Q: What does DFT (r2SCAN) give for akimotoite (MgSiO3) (R-3)?
A: The mass density is 3.805 g/cm3, the mean nearest-neighbour distance is 1.810 Å, the lattice parameter a is 4.731 Å, the unit-cell parameter c is 13.56 Å and the average Mg-site bond length (3 nearest neighbors) is 1.992 Å.
Experiment gives it a density of 3.795 g/cm³ (ilmenite structure, 298 K) and a = 4.729, c = 13.561 Å (single crystal, single-crystal X-ray diffraction).

Task: estimate the r2SCAN+SOC result for InAu4Y (Cmmm).
Answer: calculated bandgap energy 0.00 eV

Q: What does DFT (r2SCAN) give for MgPbBaO2Br2 (Cm)?
A: The cell volume per atom is 23.4 Å^3/atom.

Task: estimate the PBEsol+SOC result for Co2MnGd2 (Immm).
Answer: calculated bandgap energy 0.00 eV

Task: estimate the DFT (PBEsol) result for NiCoScB2 (I-4m2) (on the lattice of YCoNiB2).
Answer: N(E) within ~0.2 eV of EF 0.473 states/eV per atom, ħω_p (directional average) 4.655 eV, free-carrier plasma energy in the ab plane 4.018 eV, c-axis Drude plasma frequency 5.719 eV, ρ0λ averaged over transport directions 10.79 10⁻¹⁶ Ω m² and basal-plane ρλ 14.34 10⁻¹⁶ Ω m²

Task: estimate the hybrid DFT (HSE06) result for Al3IrCo2 (P4/mmm).
Answer: minimum optical phonon frequency ω_min at the Γ point (imaginary modes negative) 125.2 cm⁻¹

Q: What does SCAN+rVV10 give for rhombohedral perovskite CrLaO3 (remark: not the ground state)?
A: The cell volume per atom is 11.7 Å^3/atom.
When CrLaO3 (R-3c) is measured, the volume is 11.79 Å³/atom (diffraction).

Q: What does hybrid DFT (HSE06) give for KCs3S2 (P-4m2)?
A: The calculated bandgap energy is 2.78 eV.

Task: estimate the PET-OMAD-S (machine-learned potential) result for PbGe5 (P-4m2).
Answer: cell volume per atom 25.6 Å^3/atom

Task: estimate the DFT (PBEsol) result for Cd2Pt2La (I4/mmm).
Answer: formation energy from the elements -0.67 eV per atom

Q: What does DFT (r2SCAN) give for Bi6Ga5In (P3m1) (remark: doubtful: differences from other cells or methods may come from unequal k-meshes, smearings or other settings; without LO-TO splitting)?
A: The highest-frequency Γ mode without LO–TO splitting is 186 cm⁻¹.

Q: What does hybrid DFT (HSE06) give for Pb3Ge5 (Amm2) (+2.25% biaxial strain in the (010) plane, other dimensions held)?
A: The calculated bandgap energy is 0.00 eV.

Q: What does HSE06+D3(BJ) give for Au2BrI (P4_2cm) (remark: doubtful: it relaxed to a cell whose proportions differ from the given one's by over 8%)?
A: The calculated bandgap energy is 2.40 eV.

Q: What does vdW-DF2 give for SnSrSeO6 (P312)?
A: The hole effective mass (harmonic mean over directions) is 4.425 m_e, the G_VRH is 43.72 GPa, the Young's modulus (Voigt–Reuss–Hill average) is 112.4 GPa, the elastic stiffness constant C11 is 193.7 GPa and the elastic stiffness constant C12 is 88.80 GPa.

Q: What does hybrid DFT (HSE06) give for Ag2PbSnCl6 (R3)?
A: The calculated bandgap energy is 4.05 eV.

Task: estimate the SevenNet-l3i5 (machine-learned potential) result for AlInSi2O7 (C2).
Answer: bulk modulus B0 165 GPa